{"compound": "B2 HfRu", "method": "PET-OMATPES (a learned potential that was trained on r²SCAN), at its own relaxed structure and not DFT's", "formation energy [eV per atom]": -0.91, "experiment": "formation enthalpy = -184 kJ/mol (by calorimetry)"}